How well do first-principles methods describe Nb3SBr7 (P3m1)?

Lattice constant a. Calculations give 7.115 Å with r²SCAN+D3(BJ). Experiment gives 7.101 Å (single crystal, single-crystal X-ray diffraction).

Lattice constant c. Calculations give 6.328 Å with r²SCAN+D3(BJ). Experiment gives 6.304 Å (single crystal, single-crystal X-ray diffraction).